First-principles data

Crystal, Symmetry, Case, Theory, Remark, Result, lab value
NbTa2C3, Immm, "(0 0 1) surface plane, 14.3-Å-thick slab", PBEsol, -, density of states within about 0.2 eV of the Fermi level 0.413 states/eV per atom, -
YLaO3, R32, "(10-10) surface plane, 5.2-Å-thick slab", r²SCAN+D3(BJ)-ATM, -, ionization energy 4.20 eV, -
HfSeTe, -, sheet, HSE06, doubtful, ionization energy 5.02 eV, -
LiMoC2, R-3m, "(11-20) surface, 6.1 Å film", PBEsol, -, work function 4.61 eV, -
Ti3Sr2BaO9, P-3m1, -, SevenNet-0 (machine-learned potential), -, volume 12.6 Å³/atom, -
zinc-blende InAs, F-43m, "neutral In vacancy, 32-atom cell", PBE, -, mean outward shift of the defect site's first shell of neighbours -0.299 Å; largest shift of a host atom 0.299 Å, -
TiGaSb, Fdd2, "(100) surface, 6.7 Å film", PBE, -, surface energy 1.14 J/m2, -
Al6PAs3Sb2, P1, "As-site Sn (SnAs) (site 3 of 3), 1 of 6 replaced", SevenNet-0+D3(BJ) (machine-learned potential), -, substitution energy 1.46 eV, -
InGaB6N4P4, Cm, -, r2SCAN, doubtful: the cell and its end members may not have kept one structure, energy of mixing from GaB3N2P2 and InB3N2P2 in the Cm structure 18.77 meV/atom, -
ordered Mg0.5Zn0.5O, R-3m, -, PBE, doubtful: it includes the strain energy of another functional's geometry, energy of formation -1.92 eV/atom, -
ordered Hf0.5Zr0.5O2, P-421m, "(0 0 1) surface plane, 6.4-Å-thick slab", r2SCAN, -, electron affinity 2.02 eV, -
Mo10TiTa, I4/mmm, -, PW91, -, volume 16.0 Å³/atom, -
rock-salt GaN, -, -, r2SCAN, -, volume 9.4 Å³/atom, GaN (P63mc): volume 11.52 Å³/atom (diffraction)
TlSe, P63/mmc, "(10-10) surface plane, 13.5-Å-thick slab", PBE+D3(BJ), -, work function 4.91 eV, -
NiAl, R-3m, -, LDA, doubtful: it includes the strain energy of another functional's geometry, energy of formation -0.40 eV/atom, "NiAl (Pm-3m): formation enthalpy -28.1 kcal/mol, or -0.609 eV/atom (298 K)"
MoNbSe4, -, two-dimensional (2D) nanosheet, LDA, -, density of states within about 0.4 eV of the Fermi level 0.591 states/eV per atom, -
ordered Ge0.5Si0.5O2, P21/c, -, MACE-MPA-0+D3(BJ) (machine-learned potential), -, volume 8.7 Å³/atom, -
ZrTiPt2Si2, Pmn21, "(100) surface, 3.9 Å film", LDA, -, work function 4.36 eV, -
GaAlP2, R3m, "Cd substituting for Al, 1 in 7", PET-OMat-S (machine-learned potential), -, substitution energy 1.06 eV, -
CdSe, Fm-3m, "(001) surface, 8.6 Å film", PBEsol+D3(BJ), doubtful, density of states within about 0.2 eV of the Fermi level 0.206 states/eV per atom, -
HfTiCN, R3m, "(11-20) surface plane, 9.4-Å-thick slab", r²SCAN+SOC, -, density of states within about 0.2 eV of the Fermi level 0.369 states/eV per atom, -
theta-Al2O3, -, "(1 0 0) surface plane, 11.5-Å-thick slab", HSEsol, -, calculated smallest direct gap 6.289 eV, "bulk Al2O3 (sapphire, R-3c): band gap 8.86 eV (perpendicular orientation)"
NbVS4, Cmmm, "(0 1 0) surface plane, 16.6-Å-thick slab", RPBE, -, density of states within about 0.2 eV of the Fermi level 0.623 states/eV per atom, -
AgP2, P21/c, "neutral P vacancy defect (VP) (5-fold site), simulation box of 24 atoms", PBE+D3, "doubtful: the moment doesn't fit the electron count, so bands are partly filled on this k-mesh", calculated widest gap near the Fermi level 0.366 eV; calculated gap between filled and empty levels 0.000 eV, -
Mo5Nb, Cmmm, -, PET-MAD-S 1.6 (machine-learned potential), -, bulk modulus 167 GPa, -
AlGa2As3, Cm, -1.6% biaxial strain in the (10-10) plane ({211} of the parent cubic lattice), PBE, -, lattice constant a 7.122 Å; lattice constant b 4.006 Å; lattice constant c 9.808 Å, -
CO2, P3121, "C-site B (BC), 1 of 18 replaced", r2SCAN, -, calculated widest gap near the Fermi level 6.974 eV; calculated gap between filled and empty levels 0.000 eV, -
ordered Sn0.5Si0.25Ge0.25O2, P1, -, r2SCAN, -, volume 16.6 Å³/atom, -
orthorhombic GeS, Pnma, "two-dimensional (2D) nanosheet, N = 4 layers", HSE06@PBE, -, calculated band gap 1.93 eV, "GeS (Pnma): band gap 1.6 eV (nanostructure, 60 layers, absorption edge)"
monoclinic NaOH, -, -, PBE+D3(BJ), -, calculated smallest direct gap 3.098 eV, -
Pd6Ge2Si, P-6, "Ge-site Ga (GaGe) (3-fold site), doped with 16.7% gallium", PBEsol, -, lattice constant a 6.596 Å; lattice constant c 3.469 Å; mean distance from the doped site to its 3 nearest neighbours 2.457 Å; change in volume per atom 0.008 %, -
tetragonal LaOCl, P4/nmm, "(100) surface, 10.3 Å film", HSE06@PBE, -, calculated band gap 6.08 eV, -